With HSE06 hybrid DFT, we obtain for Rb3KCu2P2 (Pm) an average volume per atom of 29.0 Å3/atom.
With PET-OMat-S (machine-learned potential), we obtain for Zn3GeS2Se2 (#65) an average volume per atom of 18.8 Å3/atom.
With MACE-MPA-0 (machine-learned potential), we obtain for Ir4Ni3Ag (P-4m2) an average volume per atom of 13.6 Å3/atom.
With HISS, we obtain for tantalum arsenide (#225) an average volume per atom of 17.5 Å3/atom.
With DFT (PBEsol), we obtain for FeB-type titanium monoboride (ε_[100] = +3%, uniaxial) an average volume per atom of 10.6 Å3/atom. Experimentally, unstrained TiB (Pnma) has a volume of 10.67 Å³/atom (diffraction).
Calculations on UPtCu4 (#216) with r2SCAN meta-GGA yield an average volume per atom of 14.1 Å3/atom.
With SevenNet-0 (machine-learned potential), we obtain for ScMnPt4 (F-43m) an average volume per atom of 17.4 Å3/atom.
With r2SCAN meta-GGA, we obtain for Rb4SiO4 (P-1) (-3% uniaxial strain along [100]) an average volume per atom of 19.8 Å3/atom.
Calculations on Sr2Mn2CP2 (C2/m) with DFT (PBEsol) yield an average volume per atom of 17.2 Å3/atom.
With r2SCAN meta-GGA, we obtain for Sr3ZrFeRuO9 (#156) (remark: doubtful) an average volume per atom of 12.3 Å3/atom.
With r2SCAN meta-GGA, we obtain for Pd4Ir4Si3Ge (#107) an average volume per atom of 15.2 Å3/atom.
Calculations on orthorhombic bismuth(III) selenide (biaxially strained by +0.75% in the (001) plane) with r2SCAN meta-GGA yield an average volume per atom of 30.0 Å3/atom. Experiment gives unstrained Bi2Se3 (Pnma) a volume of 28.11 Å³/atom (diffraction).
With DFT (PBEsol), we obtain for Sc4Pd2AgIn (R-3m) (-1% biaxial strain in the (11-20) plane) an average volume per atom of 18.8 Å3/atom.
Calculations on Hf2IrGe2 (#127) with r2SCAN meta-GGA yield an average volume per atom of 17.0 Å3/atom.
With DFT (PBEsol), we obtain for Al5Sb3Se3 (#25) (ε_[010] = +0.8%, uniaxial) an average volume per atom of 28.2 Å3/atom.
With PBEsol+D3(BJ), we obtain for Al3PO7 (#160) an average volume per atom of 10.1 Å3/atom.
Calculations on CaMg2Hg3O6 (#12) with r2SCAN meta-GGA yield an average volume per atom of 14.5 Å3/atom.
Calculations on Ca2Al3Ga5 (P2) with optPBE-vdW yield an average volume per atom of 21.0 Å3/atom.
Calculations on MnBi2O6 (#162) with DFT (PBEsol) (remark: not the ground state) yield an average volume per atom of 12.4 Å3/atom.
Calculations on NbMo8 (#139) (biaxially strained by -0.5% in the (001) plane) with MACE-MPA-0 (machine-learned potential) yield an average volume per atom of 15.9 Å3/atom.
With PET-MAD-S 1.6 (machine-learned potential), we obtain for ordered La3In0.5Ga0.5 (#187) (at p = 2 GPa) an average volume per atom of 29.6 Å3/atom.
With DFT (PBEsol), we obtain for Li3Zn (#225) an average volume per atom of 15.9 Å3/atom.
Calculations on Ti3C2Si MAX phase (at p = 1.5 GPa) with DFT (PBEsol) yield an average volume per atom of 11.7 Å3/atom. When Ti3C2Si (P63/mmc) at ambient pressure is measured, the volume is 11.96 Å³/atom (diffraction).
With SevenNet-l3i5 (machine-learned potential), we obtain for RuPt2Ni2Ga5 (P4mm) (at 4 GPa) an average volume per atom of 13.5 Å3/atom.
With r2SCAN meta-GGA, we obtain for Cd2B2SiO7 (#113) an average volume per atom of 10.0 Å3/atom.
With EAM (force field), we obtain for Zr2TiCo3Cu6 (#69) (biaxially strained by -0.8% in the (001) plane) (remark: doubtful: it relaxed to a cell whose proportions differ from the given one's by over 8%) an average volume per atom of 13.2 Å3/atom.
With r²SCAN+SOC, we obtain for Rh4Ni3PtGe4 (#215) (at p = 9 GPa) an average volume per atom of 14.1 Å3/atom.
With DFT (PBEsol), we obtain for FeNi5As (#123) (at p = 7.5 GPa) an average volume per atom of 11.3 Å3/atom.
With DFT (PBEsol), we obtain for Li2CdGeS3Te (#8) an average volume per atom of 22.9 Å3/atom.
With DFT (PBEsol), we obtain for Ir3Mg4 (#166) an average volume per atom of 16.1 Å3/atom.
Calculations on MgAl2Se4 (#121) with HSE06 hybrid DFT yield an average volume per atom of 25.3 Å3/atom.
With rVV10, we obtain for C6H18BGaO (#14) (at p = 2 GPa) an average volume per atom of 7.5 Å3/atom. Experimentally, C6H18BGaO (P21/c) at ambient pressure has a volume of 9.26 Å³/atom (190 K, diffraction).